| compound | space group | system | method | result | experiment |
|---|---|---|---|---|---|
| alpha-titanium | - | ε_biax = -2.4% in the (0001) plane | PBEsol | unit-cell parameter a 2.832 Å; unit cell dimension c 4.686 Å; density 4.883 g/cc; mean nearest-neighbour (NN) spacing 2.832 Å; shortest Ti–neighbor distance in the first coordination shell 2.832 Å; longest Ti bond length in the first coordination shell 2.857 Å | unstrained Ti (cph, P63/mmc): a = 2.95, c = 4.68 Å; unstrained Ti (α, hexagonal close-packed, P63/mmc): density = 4.51 g/cm³ (298 K) |
| antifluorite dipotassium selenide | Fm-3m, No. 225 | under 1 GPa | PBEsol | unit-cell parameter a 7.459 Å; density 2.515 g/cc; mean nearest-neighbour (NN) spacing 3.230 Å; shortest K–neighbor distance in the first coordination shell 3.230 Å; longest K bond length in the first coordination shell 3.230 Å; relative volume variation -4.877 % | K2Se (cubic, Fm-3m) at ambient pressure: density = 2.29 g/cm³ (298 K); K2Se (fluorite or antifluorite, Fm-3m) at ambient pressure: a = 7.691 Å |
| hexagonal BaAu2 | P6/mmm, No. 191 | - | PBEsol | unit-cell parameter a 4.777 Å; unit cell dimension c 4.128 Å; density 10.81 g/cc; mean nearest-neighbour (NN) spacing 2.987 Å; shortest Au–neighbor distance in the first coordination shell 2.758 Å; longest Au bond length in the first coordination shell 2.758 Å | a = 4.804, c = 4.119 Å (diffraction) |
| trigonal ordered AlP0.5As0.5 | P3m1, No. 156 | - | PBEsol | unit-cell parameter a 3.933 Å; unit cell dimension c 6.463 Å; density 3.065 g/cc; mean nearest-neighbour (NN) spacing 2.395 Å; shortest P–neighbor distance in the first coordination shell 2.378 Å; longest P bond length in the first coordination shell 2.392 Å | - |
| ceria (ceric oxide) | - | ε_[111] = +1%, uniaxial | PBEsol | unit-cell parameter a 5.403 Å; density 7.248 g/cc; mean nearest-neighbour (NN) spacing 2.333 Å; shortest Ce–neighbor distance in the first coordination shell 2.333 Å; longest Ce bond length in the first coordination shell 2.358 Å; mean strain normal to the load axis -0.350 % | unstrained CeO2 (fluorite, Fm-3m): a = 5.411 Å (powder, after six TPR/OSC redox cycles, XRD), density = 7.13 g/cm³ |
| hexagonal tantalum diboride | - | - | PBEsol | unit-cell parameter a 3.088 Å; unit cell dimension c 3.288 Å; density 12.39 g/cc; mean nearest-neighbour (NN) spacing 1.997 Å; shortest B–neighbor distance in the first coordination shell 1.783 Å; longest B bond length in the first coordination shell 1.783 Å | a = 3.065, c = 3.283 Å (C32, 73 at% B, quenched), density = 12.6 g/cm³ (AlB2 type, X-ray) |
| ilmenite-type MgGeO3 | R-3 | at 12 GPa | PBEsol | unit-cell parameter a 4.880 Å; unit cell dimension c 13.40 Å; density 5.225 g/cc; mean nearest-neighbour (NN) spacing 1.869 Å; shortest Ge–neighbor distance in the first coordination shell 1.843 Å; longest Ge bond length in the first coordination shell 1.938 Å | MgGeO3 (hexagonal, R-3) at ambient pressure: a = 4.94, c = 13.76 Å (single crystal); MgGeO3 (ilmenite, R-3) at ambient pressure: density = 4.97 g/cm³ |
| HfTiNbN3 | I4mm | - | r²SCAN | unit-cell parameter a 3.106 Å; unit cell dimension c 13.36 Å; density 9.310 g/cc; mean nearest-neighbour (NN) spacing 2.142 Å | - |
| B2 ScRu | Pm-3m, No. 221 | - | PBEsol | unit-cell parameter a 3.167 Å; density 7.636 g/cc; mean nearest-neighbour (NN) spacing 2.742 Å | a = 3.203 Å (CsCl type), density = 7.4 g/cm³ (B2) |
| PtCoO2 | R-3m | +3% biaxial strain in the (0001) plane | PBEsol | unit-cell parameter a 2.895 Å; unit cell dimension c 17.43 Å; density 11.26 g/cc; mean nearest-neighbour (NN) spacing 1.928 Å; shortest Pt–neighbor distance in the first coordination shell 1.979 Å; longest Pt bond length in the first coordination shell 1.979 Å | unstrained PtCoO2 (delafossite, R-3m): a = 2.82, c = 17.8 Å |
| tetragonal ordered AlAs0.5Sb0.5 | P-4m2, No. 115 | under 3 GPa | PBEsol | unit-cell parameter a 4.128 Å; unit cell dimension c 5.839 Å; density 4.182 g/cc; mean nearest-neighbour (NN) spacing 2.496 Å; shortest Al–neighbor distance in the first coordination shell 2.463 Å; longest Al bond length in the first coordination shell 2.597 Å | - |
| tetragonal SnSi5 | I-4m2, No. 119 | ε_biax = -1.5% in the (001) plane | r²SCAN | unit-cell parameter a 3.911 Å; unit cell dimension c 17.13 Å; density 3.284 g/cc; mean nearest-neighbour (NN) spacing 2.392 Å; shortest Si–neighbor distance in the first coordination shell 2.360 Å; longest Si bond length in the first coordination shell 2.538 Å | - |
| rock-salt NaF | Fm-3m | +1% uniaxial strain along [111] | PBEsol | unit-cell parameter a 4.653 Å; density 2.769 g/cc; mean nearest-neighbour (NN) spacing 2.327 Å; shortest Na–neighbor distance in the first coordination shell 2.327 Å; longest Na bond length in the first coordination shell 2.327 Å; mean strain normal to the load axis -0.264 % | unstrained NaF (cubic, Fm-3m): a = 4.62 Å; unstrained NaF (villiaumite, Fm-3m): density = 2.78 g/cm³ |
| hcp Zn | P63/mmc | at 4 GPa | PBEsol | unit-cell parameter a 2.565 Å; unit cell dimension c 4.818 Å; density 7.912 g/cc; mean nearest-neighbour (NN) spacing 2.565 Å; shortest Zn–neighbor distance in the first coordination shell 2.565 Å; longest Zn bond length in the first coordination shell 2.828 Å | Zn (P63/mmc) at ambient pressure: a = 2.665, c = 4.947 Å (293 K); Zn (hexagonal close-packed, P63/mmc) at ambient pressure: density = 7.14 g/cm³ |
| tetragonal ordered CdSe0.5Te0.5 | P-4m2, No. 115 | - | PBEsol | unit-cell parameter a 4.458 Å; unit cell dimension c 6.268 Å; density 5.750 g/cc; mean nearest-neighbour (NN) spacing 2.695 Å | - |
| SiC | P-6m2 | -1% biaxial strain in the (0001) plane | rev-vdW-DF2 | unit-cell parameter a 3.071 Å; unit cell dimension c 6.631 Å; density 2.459 g/cc; mean nearest-neighbour (NN) spacing 1.773 Å; shortest Si–neighbor distance in the first coordination shell 1.773 Å; longest Si bond length in the first coordination shell 1.773 Å | unstrained SiC (6H, P63mc): density = 3.22 g/cm³ (ceramic, hot pressed, 92% 6H with minor other polytypes, minimal porosity) |